PBE run on GaBP₂ (R3m, No. 160), +1.6% biaxial strain in the (0001) plane (remark: without LO-TO splitting) finished: top optical phonon = 710 cm-1
PBEsol run on rock-salt CdS (Fm-3m) (remark: without LO-TO splitting) finished: top optical phonon = 143 cm-1; vs observed: CdS (F-43m): highest zone-centre phonon 246 cm⁻¹ (film, 4.1 nm, 100 K, in situ resonant Raman)
LDA run on Cd₄TeS₃ (P4̄3m, No. 215), +2.4% uniaxial strain along [111] (remark: without LO-TO splitting) finished: top optical phonon = 272 cm-1
GFN1-xTB (tight binding) run on B₆N₅P (Cm, No. 8) (remark: without LO-TO splitting) finished: top optical phonon = 1093 cm-1
r²SCAN+rVV10 run on Pb2SnI6 (P-3m1) (remark: without LO-TO splitting) finished: top optical phonon = 144 cm-1
PBE+D3(BJ) run on Al₄PAsSb₂ (Cm, No. 8) (remark: without LO-TO splitting) finished: top optical phonon = 415 cm-1
PBE+D3(BJ) run on SnCuO2 (P4mm) (remark: without LO-TO splitting) finished: top optical phonon = 531 cm-1
PBEsol run on InGaN₂ (P3m1, No. 156) (remark: without LO-TO splitting) finished: top optical phonon = 646 cm-1
PET-OMAD-S (machine-learned potential) run on TaRu₃C₄ (Cmmm, No. 65) (remark: without LO-TO splitting) finished: top optical phonon = 679 cm-1
PBEsol run on AlGaPAs (Pmc2₁, No. 26), at 0.5 GPa (remark: without LO-TO splitting) finished: top optical phonon = 433 cm-1
MACE-MPA-0 (machine-learned potential) run on In2GaAl3Sb6 (Cm) (remark: without LO-TO splitting) finished: top optical phonon = 289 cm-1
SevenNet-0 (machine-learned potential) run on PdNiGe₂ (Pmn2₁, No. 31) (remark: without LO-TO splitting) finished: top optical phonon = 229 cm-1
SevenNet-0 (machine-learned potential) run on Al₄Ga₂PNAs₄ (C222, No. 21) (remark: without LO-TO splitting) finished: top optical phonon = 400 cm-1
PET-OMAD-S (machine-learned potential) run on cubic calcium zirconium oxide (remark: without LO-TO splitting) finished: top optical phonon = 598 cm-1
LDA run on Mg₂SnSiN₄ (I4̄, No. 82), +0.75% uniaxial strain along [100] (remark: without LO-TO splitting) finished: top optical phonon = 781 cm-1
PET-OMat-S (machine-learned potential) run on NiS3 (Pmmm) (remark: without LO-TO splitting) finished: top optical phonon = 340 cm-1
PBEsol run on CoSe (cobalt(II) selenide) (P6₃/mmc, No. 194), -2.4% uniaxial strain along [0001] (remark: without LO-TO splitting) finished: top optical phonon = 285 cm-1
SevenNet-0 (machine-learned potential) run on Ni₄CuSn₅ (P4/m, No. 83) (remark: without LO-TO splitting) finished: top optical phonon = 139 cm-1
PBEsol run on BaSrZr₂O₆ (Fm3̄m, No. 225) (remark: without LO-TO splitting) finished: top optical phonon = 820 cm-1
Buckingham (force field) run on rutile titania (P4₂/mnm, No. 136), -0.75% biaxial strain in the (001) plane (remark: without LO-TO splitting) finished: top optical phonon = 892 cm-1; vs observed: unstrained TiO2 (rutile, P42/mnm): highest zone-centre phonon 826 cm⁻¹ (single crystal, B2g mode)
PBEsol run on CsVBr₃ (P6₃/mmc, No. 194), +1.5% biaxial strain in the (10-10) plane (remark: not the ground state; without LO-TO splitting) finished: top optical phonon = 283 cm-1
Stillinger-Weber (force field) run on Zn₅SSe₂Te₂ (R3m, No. 160) (remark: without LO-TO splitting) finished: top optical phonon = 417 cm-1
MACE-MPA-0 (machine-learned potential) run on CoPtPAs (Pmm2, No. 25) (remark: without LO-TO splitting) finished: top optical phonon = 296 cm-1
RPBE run on B1 lanthanum phosphide (remark: without LO-TO splitting) finished: top optical phonon = 154 cm-1